Ba3BeO4 (No. 167) was studied in DFT (r2SCAN), where its V/N equals 17.6 Å3/atom. Li2CrF6 (No. 14) was studied in r2SCAN+U, where its V/N equals 10.2 Å3/atom. As measured, Li2CrF6 (P21/c) has a volume of 10.38 Å³/atom (diffraction). Within DFT (r2SCAN), Ta5N6 (P63/mcm) is found to have a V/N of 11.0 Å3/atom. Experiment gives it a volume of 10.92 Å³/atom (diffraction). Within DFT (PBEsol), Sr2Nb5O9 (No. 123) is found to have a V/N of 12.8 Å3/atom. In experiments on it, the volume is 12.91 Å³/atom (293 K, diffraction). Fe2Ge (No. 164) was studied in DFT (r2SCAN), where its V/N equals 12.3 Å3/atom. Co2Sn3S3 (R-3) was studied in DFT (r2SCAN), where its V/N equals 18.8 Å3/atom. SrBi2Se4 (R-3m) was studied in rev-vdW-DF2, where its V/N equals 29.5 Å3/atom. CsK2PrSb2O6 (No. 147) was studied in r2SCAN+rVV10, where its V/N equals 21.2 Å3/atom. wurtzite lanthanum nitride (No. 186) was studied in r2SCAN+rVV10, where its V/N equals 21.6 Å3/atom. Measurements on LaN (Fm-3m) find a volume of 18.30 Å³/atom (diffraction). Within DFT (r2SCAN), NaCl-type yttrium phosphide is found to have a V/N of 22.9 Å3/atom. Experiment gives it a volume of 22.57 Å³/atom (diffraction). Within DFT (r2SCAN), Ba5Hg (C2/m) is found to have a V/N of 55.7 Å3/atom. TaO(PO4) (P212121) (no spin) was studied in r2SCAN+U+rVV10, where its V/N equals 14.1 Å3/atom. In the lab, TaO(PO4) (P21/c) shows a volume of 14.08 Å³/atom (diffraction). Within DFT (r2SCAN), Ba2La2CoTe2O12 (No. 148) is found to have a V/N of 13.8 Å3/atom. HoTiSi (No. 129) was studied in DFT (r2SCAN), where its V/N equals 20.3 Å3/atom. Cd2Ge2As3P (No. 5) was studied in hybrid DFT (HSE06), where its V/N equals 24.6 Å3/atom. wurtzite zinc telluride (No. 186) was studied in r2SCAN+rVV10, where its V/N equals 28.1 Å3/atom. In the lab, it shows a volume of 27.59 Å³/atom (diffraction).